Simulation summary

crystal  symmetry  case  observed  theory  atomic volume [Å^3/atom]
Rb3K2AgSb2  R-3m  -  -  revPBE0  41.6
AsCd₄P₂Rb  R3̄m  -  -  PBEsol+D3(BJ)  24.0
NaAuC2  P-6m2  -  -  LDA  19.7
AsMo₂P  Imm2  -  -  BLYP  16.4
O₄PtSi  I4₁md  -  -  SevenNet-l3i5 (machine-learned potential)  9.7
Mg2LaY3  P4/mmm  -  -  HSE06  30.7
Hf₂N₂Se  P6₃/mmc  -  -  PBEsol  14.6
GeMoY  P4/nmm  -  -  PBEsol  19.3
Ga₃InS₆  R3  -  -  WC  19.1
Nb₂P₄TiW  Pmm2  -  -  PET-OMat-S (machine-learned potential)  15.5
RbScGeCl6  P312  -  -  r²SCAN  31.5
AuCuHg₂  P4/mmm  -  -  MS0  17.4
Ti2TaNbN4  I4/mmm  -  -  mBEEF  10.0
Al₃CuMg₃Si₂  P6̄2m  -  -  LDA  16.4
La₄Sc  R3̄m  pressurized to 1 GPa  -  r²SCAN  33.1
Ca₂Ge₆PdPt  Amm2  -  -  HSE06  19.8
AgAl₁₀Cu  C2/m  -  -  optPBE-vdW  16.4
CdF₆Si  R3̄  -  -  r2SCAN+D3(BJ)-ATM  12.0
α-tin monosulfide  -  +1.5% biaxial strain parallel to (001)  unstrained SnS (Pnma): volume 24.54 Å³/atom (diffraction)  PBEsol  23.7
CaO₆Sc₂Zr  R3  pressurized to 5 GPa  -  rigid-ion Morse (force field)  12.3
AuCsSe₂Te  C2/c  -  -  r²SCAN  35.4
Cd₂Gd₂Ge₄NiPt  C222  -  -  PBEsol  18.6
Ge₄HfTa  C2/m  -  -  r2SCAN+SOC  17.0
HgSSeZn  P3m1  -  -  Stillinger-Weber (force field)  23.8